First-principles data

At the PBE level, Co3Mn3MgP4 (space group P-6m2) shows a formation energy of -0.6 eV per atom. At the r²SCAN level, Cr3Si-type trimolybdenum silicide shows a formation energy of -0.3 eV per atom. Measurements on Mo3Si (Pm-3n) find a formation enthalpy of -118.4 kJ/mol, or -0.3068 eV/atom (298 K, thermochemical tables). At the r²SCAN level, SrRhC2 (space group Amm2) shows a formation energy of -0.2 eV per atom. According to r²SCAN, KRh6Ge4 (space group P-6m2) has a formation energy of -0.5 eV per atom. At the r²SCAN+U level, sodium ferrite (space group Fd-3m) shows a formation energy of -1.8 eV per atom. When Na2Fe2O4 (phase not stated) is measured, the formation enthalpy is -1330.5 kJ/mol (298 K). At the r²SCAN level, Sc5Rb4S10 (space group C2/m) shows a formation energy of -1.9 eV per atom. At the r²SCAN+rVV10 level, Bi5TiCe3 (space group P6_3/mcm) shows a formation energy of -0.9 eV per atom. At the r²SCAN+U+rVV10 level, Tl2CuCoCl6 (space group Cmc21) shows a formation energy of -1.0 eV per atom.